Stillinger-Weber (force field) predicts that Cd₄ZnS₅ (I4̄m2, no. 119) has a volume of 23.7 Å³/atom. DFT-HSE06 gives SrZnSi (P6₃/mmc, no. 194) (remark: without LO-TO splitting) a top optical phonon of 293 cm-1. DFT-PBEsol predicts that Ti₃Pd (I4/mmm, no. 139) has a resistivity times mean free path, ρλ (along c) of 17.08 10⁻¹⁶ Ω m². DFT-PBEsol gives Y₃N₂ (R3̄m, no. 166) an energy of formation of -1.46 eV/atom. DFT-PBEsol predicts that Mg₂Ru₂P (P4/mbm, no. 127) has an elastic constant C33 of 189.3 GPa, an elastic constant C44 of 46.03 GPa, a Poisson's ratio (Hill average) of 0.309, a longitudinal speed of sound in a polycrystal of 6.138 km/s, a transverse speed of sound in a polycrystal of 3.227 km/s and an elastic Debye temperature of 430.7 K. mBEEF gives cubic Hf3N4 (I-43d) a volume of 10.6 Å³/atom. As measured, it has a volume of 10.75 Å³/atom (diffraction). DFT-r2SCAN predicts that Ga₅P₃As₂ (Imm2, no. 44) (remark: without LO-TO splitting) has a top optical phonon of 376 cm-1. HLE17 predicts that RbScSbH (P3m1, no. 156) has a calculated smallest direct gap of 1.704 eV. N12 gives BaPbW₂O₈ (I4̄m2, no. 119) (remark: without LO-TO splitting) a top optical phonon of 961 cm-1. DFT-HSE06 predicts that B8 baria (biaxially strained by -3% in the (112̄0) plane) has a calculated band gap of 3.77 eV. In experiments on unstrained BaO (Fm-3m), the band gap is 3.8 eV. DFT-HSE06 predicts that ScTiRh (P4/nmm) (on the lattice of ScTiCu) has a calculated band gap of 0.00 eV. DFT-HSE06 predicts that MnAgAu₂S₄ (I4̄2m, no. 121) (remark: doubtful: the cell and its end members may not have kept one structure) has an energy of mixing from MnAg3S4 and MnAu3S4 in the I-42m structure of -15.29 meV/atom. r2SCAN+D3(BJ) gives double perovskite LiLa₂NbO₆ (remark: without LO-TO splitting) a top optical phonon of 725 cm-1. DFT-PBEsol gives Rb₂CaCl₂Br₂ (I4/mmm, no. 139) (remark: without LO-TO splitting) a top optical phonon of 295 cm-1. GLLB-SC gives PbCdSSe (P3m1, no. 156) a hole mass (harmonic mean over directions) of 0.922 m_e. DFT-r2SCAN predicts that VS₂ (vanadium(IV) sulfide) (R3̄m, no. 166) has a net moment of 0.32 μB/atom. rVV10 predicts that Ge₃Sn₂S₅Se₅ (P3m1, no. 156) has an energy of formation of -0.23 eV/atom. optPBE-vdW gives MgO (magnesium monoxide) (+2.25% axial strain in the [111] direction) a volume of 9.7 Å³/atom. Measurements on unstrained MgO (Fm-3m) find a volume of 9.35 Å³/atom (300 K, diffraction). MGGAC gives PbMgSSe (P-4m2) a mean electron mass of 0.49 m_e. DFT-PBEsol predicts that AuIn2 (Fm-3m) (+1.5% uniaxial strain along [110], other dimensions held) has a density of states within about 0.2 eV of the Fermi level of 0.347 states/eV per atom, a mean Fermi velocity of 11.51 10⁵ m/s, an energy relative to the unstrained cell of 1.144 meV/atom and a uniaxial stress, positive in tension of 1.261 GPa. DFT-r2SCAN predicts that YGa2AlN4 (I-4) has a mean electron mass of 0.26 m_e. DFT-PBEsol predicts that Ba₂InO₃Br (P4/nmm, no. 129) (biaxially strained by -1% in the (001) plane) (remark: without LO-TO splitting) has a top optical phonon of 563 cm-1. DFT-PBEsol predicts that Ge₄C (R3m, no. 160) (remark: without LO-TO splitting) has a top optical phonon of 622 cm-1. DFT-r2SCAN predicts that Ge5SSe3Te (R3m) (-1% biaxial strain in the (0001) plane) has a calculated smallest direct gap of 0.746 eV.